vdW-DF-cx run on Cl1 Li1 O4 (No. 62) finished: volume per atom = 12.1 A^3/atom; vs observed: volume 12.05 Å³/atom (diffraction)
r2SCAN+D4 run on columbite-type NiNb2O6 finished: volume per atom = 11.1 A^3/atom; vs observed: volume 11.16 Å³/atom (diffraction)
r²SCAN run on B1 Ni2 (No. 140) finished: volume per atom = 8.5 A^3/atom; vs observed: volume 8.82 Å³/atom (diffraction)
HSE06+D3 run on zircon-type YAsO4 finished: volume per atom = 12.8 A^3/atom; vs observed: volume 12.40 Å³/atom (diffraction)
GGA-PBEsol run on Ba1 I4 O12 Pd1 (No. 1) finished: volume per atom = 16.2 A^3/atom; vs observed: volume 16.60 Å³/atom (293 K, diffraction)
HSEsol run on ferroelectric NaNO2 (remark: the highest polar mode's) finished: Γ-point TO mode frequency = 1445 cm^-1
GGA-PBE run on B6 Yb1 (No. 221) finished: lattice parameter a = 4.123 angstrom; vs observed: a = 4.147 Å (single crystal, nominal composition, not analysed)
PET-OMATPES (a learned potential that was trained on r2SCAN), at its own relaxed structure and not DFT's run on Cl3 Sc1 (No. 148) finished: formation energy per atom = -2.43 eV per atom; vs observed: formation enthalpy -215 kcal/mol (BiI3 type, 298 K)